rhombohedral BTO, -1% biaxial strain in the (0001) plane by MACE-MPA-0 (machine-learned potential) => average volume per atom 13.3 A^3/atom; vs observed: unstrained BaTiO3 (R3m): volume 12.83 Å³/atom (diffraction)
tetragonal MnFeCo (I4mm, No. 107), +1% uniaxial strain along [100] by MEAM (force field) => average volume per atom 11.6 A^3/atom
rhombohedral PtGaAl (R3̄m, No. 166) by PBEsol => average volume per atom 17.3 A^3/atom
orthorhombic tantala (Pmmn, No. 59), +0.75% uniaxial strain along [001] by PET-OMat-S (machine-learned potential) => average volume per atom 14.2 A^3/atom; vs observed: unstrained Ta2O5 (Pmmm): volume 12.73 Å³/atom (diffraction)